First-principles data

Compound; Symmetry; System; expt.; Functional; Remark; Result
monoclinic Hf5C4N; C2/m; -; -; DFT (r2SCAN); -; "lattice parameter a 5.653 Å; length of lattice vector b 16.35 Å; length of lattice vector c 3.269 Å"
monoclinic V2MgP2O10; C2/m; Al_{V} center, 1 in 6; -; DFT (r2SCAN); -; "lattice parameter a 8.784 Å; length of lattice vector b 6.327 Å; length of lattice vector c 6.333 Å; average distance from the dopant site to its nearest neighbor 1.807 Å; relative variation of the volume per atom -1.442 %"
cubic NiHfGe; F-43m; -; -; DFT (r2SCAN); -; "lattice parameter a 5.819 Å; calculated density 10.45 g/cm^3; average nearest-neighbor distance ⟨d_NN⟩ 2.520 Å; shortest interatomic contact 2.520 Å"
IrPdCuGa; F-43m; -; -; DFT (r2SCAN); -; lattice parameter a 5.994 Å
tetragonal Nb2Ti5HfN8; I4/mmm; -; -; DFT (r2SCAN); -; "lattice parameter a 6.119 Å; length of lattice vector c 8.640 Å"
orthorhombic Ga4In3P6As; Imm2; Se_{P} center (site 3 of 6), 1 in 12; -; DFT (r2SCAN); -; "lattice parameter a 4.031 Å; length of lattice vector b 4.062 Å; length of lattice vector c 39.81 Å; ⟨d⟩ from the doped site to its 4 NNs 2.554 Å; relative variation of the volume per atom 1.844 %"
CoNi5; Amm2; Al substituting for Ni (site 5 of 5), 1 in 30; -; DFT (r2SCAN); -; "lattice parameter a 4.027 Å; length of lattice vector b 2.459 Å; length of lattice vector c 12.85 Å; ⟨d⟩ from the doped site to its 12 NNs 2.480 Å; relative variation of the volume per atom 0.601 %"
Li2TlI3; P-4m2; Cd substituting for Tl, 1 in 4; -; DFT (r2SCAN); -; "lattice parameter a 4.339 Å; length of lattice vector c 10.91 Å; ⟨d⟩ from the doped site to its 8 NNs 3.650 Å; relative variation of the volume per atom -1.254 %"
monoclinic barium iridate (BaIrO3); C2/c; -; a = 5.746, b = 9.929, c = 14.343 Å (6-layer polytype, polycrystal, powder X-ray diffraction, on the paper's own axes); DFT (PBEsol); -; "lattice parameter a 5.679 Å; length of lattice vector b 9.856 Å; length of lattice vector c 14.35 Å; interaxial angle β in the conventional cell 92.19 °"
monoclinic Pt6Y2P; C2/m; -; -; DFT (r2SCAN); -; "lattice parameter a 9.665 Å; length of lattice vector b 5.590 Å; length of lattice vector c 6.006 Å"
monoclinic Li3Cu4; C2/m; -; -; DFT (r2SCAN); -; "lattice parameter a 4.580 Å; length of lattice vector b 17.80 Å; length of lattice vector c 2.488 Å; calculated density 5.361 g/cm^3; average nearest-neighbor distance ⟨d_NN⟩ 2.468 Å; avg. distance from Li to its 12 NNs 2.590 Å"
tetragonal GaCoSc2; P4/mmm; -; -; DFT (r2SCAN); -; "lattice parameter a 3.251 Å; length of lattice vector c 6.529 Å"
Zr2Hf3S8Te2; -; Ti_{Zr} center (next to 6 S) in a sheet, 1 in 4; -; DFT (r2SCAN); -; "lattice parameter a 3.698 Å; length of lattice vector b 16.11 Å; height difference Δz between the highest and lowest atoms 4.019 Å; ⟨d⟩ from the doped site to its 6 NNs 2.471 Å; relative change in area per atom -1.538 %"
rhombohedral TiHf6N7; R-3m; Zr_{Hf} center (site 1 of 3), 16.7% Zr; -; DFT (r2SCAN); -; "lattice parameter a 3.182 Å; ⟨d⟩ from the doped site to its 6 NNs 2.285 Å; relative variation of the volume per atom 0.532 %"
trigonal indium(I) selenide (In2Se); P-3m1; -; -; DFT (r2SCAN); -; "lattice parameter a 4.175 Å; length of lattice vector c 5.502 Å"
tetragonal Zr2YN3; I4/mmm; O_{N} center (next to 1 Y and 5 Zr), 1 in 15; -; DFT (r2SCAN); -; "lattice parameter a 3.314 Å; length of lattice vector c 14.01 Å; ⟨d⟩ from the doped site to its 6 NNs 2.426 Å; relative variation of the volume per atom 0.154 %"
orthorhombic Sn4Pt3La2Mg; C222; Bi_{Sn} center (site 3 of 3), 1 in 12; -; DFT (r2SCAN); -; "lattice parameter a 6.397 Å; length of lattice vector b 6.379 Å; length of lattice vector c 11.48 Å; ⟨d⟩ from the doped site to its 5 NNs 2.896 Å; relative variation of the volume per atom 0.887 %"
Pt; I4/mmm; -; Pt (Fm-3m): density 21.43 g/cm³ (293 K); DFT (r2SCAN); -; "lattice parameter a 3.377 Å; length of lattice vector c 2.713 Å; calculated density 20.94 g/cm^3; average nearest-neighbor distance ⟨d_NN⟩ 2.713 Å; shortest interatomic contact 2.713 Å"
luzonite (Cu3AsS4); -; Au_{Cu} center (site 1 of 2), 1 in 12; -; DFT (r2SCAN); -; "lattice parameter a 5.310 Å; length of lattice vector c 10.46 Å; ⟨d⟩ from the doped site to its 4 NNs 2.458 Å; relative variation of the volume per atom 1.708 %"
tetragonal zircon BiVO4; I41/amd; W substituting for V, 25% W; -; DFT (r2SCAN); -; "lattice parameter a 7.319 Å; length of lattice vector c 6.609 Å; ⟨d⟩ from the doped site to its 4 NNs 1.776 Å; relative variation of the volume per atom 3.042 %"
La3GaO; P4/mmm; -; -; DFT (r2SCAN); -; "lattice parameter a 3.820 Å; length of lattice vector c 8.357 Å"
cubic CaBa7; Fm-3m; Li_{Ca} center, 1 in 4; -; DFT (r2SCAN); -; "lattice parameter a 12.64 Å; ⟨d⟩ from the doped site to its 12 NNs 4.435 Å; relative variation of the volume per atom -0.499 %"
cubic Co3VSe4; P-43m; -; -; DFT (r2SCAN); -; lattice parameter a 5.298 Å
tetragonal Bi3La7N2; I4/mmm; -; -; DFT (r2SCAN); -; "lattice parameter a 5.068 Å; length of lattice vector c 27.09 Å"
orthorhombic Al2Cu2PdFeHf2; Pmm2; Ni_{Pd} center, 1 in 4; -; DFT (r2SCAN); -; "lattice parameter a 4.369 Å; length of lattice vector b 4.369 Å; length of lattice vector c 6.222 Å; ⟨d⟩ from the doped site to its 8 NNs 2.650 Å; relative variation of the volume per atom -1.139 %"
triclinic RbCN4HO; P-1; -; -; DFT (PBEsol); -; "lattice parameter a 4.847 Å; length of lattice vector b 7.087 Å; length of lattice vector c 7.675 Å"
orthorhombic V3SrO7; Pmmn; Au_{V} center (10-fold site), 8.33% Au; -; DFT (r2SCAN); doubtful; "lattice parameter a 5.301 Å; length of lattice vector b 10.43 Å; length of lattice vector c 5.383 Å; average distance from the dopant site to its nearest neighbor 1.955 Å; relative variation of the volume per atom -0.534 %"
tetragonal AlRu2Si; P4/mmm; Cu_{Ru} center, 1 in 16; -; DFT (r2SCAN); -; "lattice parameter a 2.934 Å; length of lattice vector c 5.907 Å; ⟨d⟩ from the doped site to its 14 NNs 2.727 Å; relative variation of the volume per atom -0.016 %"
8H-SiC; P63mc; Nb substituting for Si (site 2 of 4), 12.5% Nb; -; DFT (r2SCAN); -; "lattice parameter a 3.106 Å; length of lattice vector c 20.70 Å; ⟨d⟩ from the doped site to its 4 NNs 2.072 Å; relative variation of the volume per atom 4.685 %"
rhombohedral Zn2HgMgS4; R3m; I_{S} center (next to 1 Hg and 3 Mg), 1 in 16; -; DFT (r2SCAN); -; "lattice parameter a 3.968 Å; length of lattice vector c 40.05 Å; ⟨d⟩ from the doped site to its 4 NNs 2.921 Å; relative variation of the volume per atom 4.146 %"
trigonal ZrIn2F6; P-3m1; Tl_{In} center, 25% Tl; -; r2SCAN+rVV10; -; "lattice parameter a 6.077 Å; length of lattice vector c 4.800 Å; ⟨d⟩ from the doped site to its 3 NNs 2.710 Å; relative variation of the volume per atom -2.710 %"
Cu3SbTe4; Pmn21; Sn substituting for Sb, 1 in 4; -; DFT (r2SCAN); -; "lattice parameter a 8.535 Å; length of lattice vector b 7.358 Å; length of lattice vector c 7.070 Å; ⟨d⟩ from the doped site to its 4 NNs 2.800 Å; relative variation of the volume per atom -0.367 %"